At the r²SCAN+D3(BJ) level, CuBr2 (C2/m) (+1.6% biaxial strain in the (001) plane, other dimensions held) shows a density of states within about 0.2 eV of the Fermi level of 0.734 states/eV per atom, a mean Fermi velocity of 3.187 10⁵ m/s, an energy relative to the unstrained cell of 2.765 meV/atom and a mean in-plane stress, positive in tension of 1.175 GPa.
According to LDA (VWN), OTi (#194) has a density of states within about 0.2 eV of the Fermi level of 0.197 states/eV per atom and a mean Fermi velocity of 2.101 10⁵ m/s.
According to DFT (PBEsol), ordered GaP0.2Sb0.8 (#123) (at 6 GPa) (remark: doubtful) has a density of states within about 0.2 eV of the Fermi level of 0.431 states/eV per atom.
At the DFT (PBE) level, Ba2O6RuTi (#225) shows a density of states within about 0.2 eV of the Fermi level of 0.243 states/eV per atom and a spin polarisation near the Fermi level of -89.11 %.
According to WC, Al4CoPtRh2 (#123) has a density of states within about 0.2 eV of the Fermi level of 0.466 states/eV per atom, a spin polarisation near the Fermi level of 17.94 % and a largest spin moment on one atom of 0.530 μB.
Experimentally, FeNi (alloy, Fm-3m) has an ordered moment of 2.6 μB (for Fe, neutron diffuse scattering). According to DFT (PBEsol), FeNi (#221) has a density of states within about 0.2 eV of the Fermi level of 1.565 states/eV per atom, a spin polarisation near the Fermi level of -82.53 % and a largest spin moment on one atom of 2.683 μB.
At the PBEsol+SOC level, a sheet of ZrSeTe (+1.6% uniaxial strain in its plane, at right angles to a shortest lattice vector) shows a density of states within about 0.2 eV of the Fermi level of 0.256 states/eV per atom.
According to RPBE, LaYTi2Se6 (Fm-3m) has a density of states within about 0.2 eV of the Fermi level of 0.611 states/eV per atom.